CdTlF6 (P-1) / rVV10 (remark: doubtful: it relaxed to a cell whose proportions differ from the given one's by over 8%) / density of states within about 0.2 eV of the Fermi energy: 1.024 states/eV per atom / Voigt–Reuss–Hill shear modulus: 10.45 GPa / Young's modulus E in the Hill approximation: 27.39 GPa / Poisson's ratio ν_H in the Hill approximation: 0.311 / v_L (polycrystal): 2.558 km s⁻¹ / transverse wave speed c_T in a polycrystalline solid: 1.339 km s⁻¹
K3Na6As2P (Immm) / HSE06 (remark: doubtful: it includes the strain energy of another functional's geometry) / formation energy referenced to the Fm-3m phases of KNa2P and KNa2As: 1.228 meV atom⁻¹
Cs2LiRhCl6 (P-3m1) / r2SCAN+D3(BJ)+SOC / volume: 26 A^3/atom
MgIn3Ga2O8 (Imm2) / HISS / density of states within about 0.4 eV of the Fermi energy: 0.090 states/eV per atom / formation energy referenced to the F-43m phases of MgGa5O8 and MgIn5O8: 14.75 meV atom⁻¹
Hf3ZrN2S2 (P3m1) / MACE-MPA-0 (machine-learned potential) / compression modulus: 163 GPa
RbNa2SbSeS3 (Cm), in the unit cell of CsNa2SbSeS3 / PBEsol / low-frequency dielectric constant: 9
BiInO2S (P4mm), in the unit cell of BiGaO2S / r2SCAN (remark: without LO-TO splitting) / highest-frequency Γ mode without LO–TO splitting: 641 cm⁻¹
In5GaP4Sb2 (C222), -0.5% [010] uniaxial strain / HSE06 / volume: 27 A^3/atom
MgCd4Se5 (R3m), -2.4% biaxial strain parallel to (0001) / PET-OMAD-S (machine-learned potential) (remark: without LO-TO splitting) / highest-frequency Γ mode without LO–TO splitting: 302 cm⁻¹
Cs2Ba2AsSb (P4mm) / TM / electron band mass: 0.29 m0
BaCrF6 (R-3m), external pressure of 12 GPa / LDA / net magnetization: 0.2 μB/atom
AgAlTe2 (I-42d), +1.6% biaxial strain in the (110) plane / r2SCAN+D3(BJ) / volume: 31 A^3/atom [lab value: unstrained AgAlTe2 (I-42d): volume 29.31 Å³/atom (diffraction)]
CaAgSb (F-43m) / PET-OMAD-S (machine-learned potential) / compression modulus: 51 GPa
ZrRhPt (P63/mmc) / PET-MAD-S 1.6 (machine-learned potential) / volume: 17 A^3/atom
Cd2STe (Pmn21) / DD-PBE0 / calculated electronic band gap: 1.2 eV
Ta5NbC3 (Cm) / LDA (remark: doubtful: it includes the strain energy of another functional's geometry) / formation energy referenced to the P-31m phases of Nb2C and Ta2C: -0.623 meV atom⁻¹
Al3InS6 (R3), in the unit cell of Sc3InS6 / GW (G0W0@HSE06) / calculated electronic band gap: 2.2 eV
Ba2Mg2As2O (I4/mmm) / PBEsol / calculated smallest direct gap: 0.320 eV
Ba2BN2Cl (R-3m) / PET-OMAD-S (machine-learned potential) (remark: without LO-TO splitting) / highest-frequency Γ mode without LO–TO splitting: 1705 cm⁻¹
V2RhPt (P4/mmm) / HSE06 / volume: 13 A^3/atom
Cs4SSe (R-3m) / PBEsol / elastic stiffness constant C13: 11.58 GPa / elastic stiffness constant C33: 21.23 GPa / elastic stiffness constant C44: 6.92 GPa / Poisson's ratio ν_H in the Hill approximation: 0.327 / v_L (polycrystal): 2.387 km s⁻¹ / transverse wave speed c_T in a polycrystalline solid: 1.210 km s⁻¹
Hf2PtPd (Cmmm), in the unit cell of Ti2PtPd / PBEsol / density of states within about 0.2 eV of the Fermi energy: 0.674 states/eV per atom / mean Fermi speed: 6.190 10⁵ m/s
SiGe (Imm2), -2.4% biaxial strain parallel to (001) / WC / calculated electronic band gap: 0.0 eV [lab value: Si0.5Ge0.5 (alloy, amorphous): optical gap 1.45 eV (film, hydrogenated a-Si,Ge:H, about 50 at.% Ge, glow discharge, Tauc plot)]
Hf2MoAu (P4/mmm) / PBEsol+DMFT / largest screened d-shell local moment in the paramagnetic phase: 0.066 μB / largest equal-time local magnetic moment of any d shell: 1.682 μB / quasiparticle mass enhancement: 1.038
Rb2NaMgF6 (Fm-3m) / HSE06 / v_L (polycrystal): 3.996 km s⁻¹ / transverse wave speed c_T in a polycrystalline solid: 1.927 km s⁻¹ / θ_D from elastic constants: 258.1 K
ScCu4Cd (F-43m), +2.4% (110) biaxial strain, out-of-plane dimension fixed / r2SCAN / ⟨d_NN⟩: 2.631 Å / shortest Cu–X distance (X in the first shell): 2.466 Å / distance from Cu to its farthest first-shell neighbor: 2.538 Å
W5Ag (Cmmm), +2% biaxial strain parallel to (001) / optB88-vdW / density of states within about 0.2 eV of the Fermi energy: 0.959 states/eV per atom / E_strained − E_unstrained: 16.54 meV atom⁻¹ / half-trace of the in-plane stress tensor (compression negative): 7.458 GPa
WMo2Se2Te4 (P-6m2) / rVV10 / calculated electronic band gap: 0.5 eV
WHfTaC3 (Imm2) / PET-OMAD-S (machine-learned potential) / volume: 11 A^3/atom
In2H2O2SeS (Pm) / HLE16 / mean electronic dielectric constant ε_∞: 4.038 / polarization-averaged long-wavelength refractive index: 2.010
Rb2LaBiTe4 (P2/m) / PBEsol / low-frequency dielectric constant: 21
Ga2Al3N5 (R3m), external pressure of 4 GPa / revPBE0 / calculated smallest direct gap: 5.113 eV [lab value: Ga2Al3N5 (alloy, P63mc): band gap 5.0 eV (film, 10 K, band-edge photoluminescence peak)]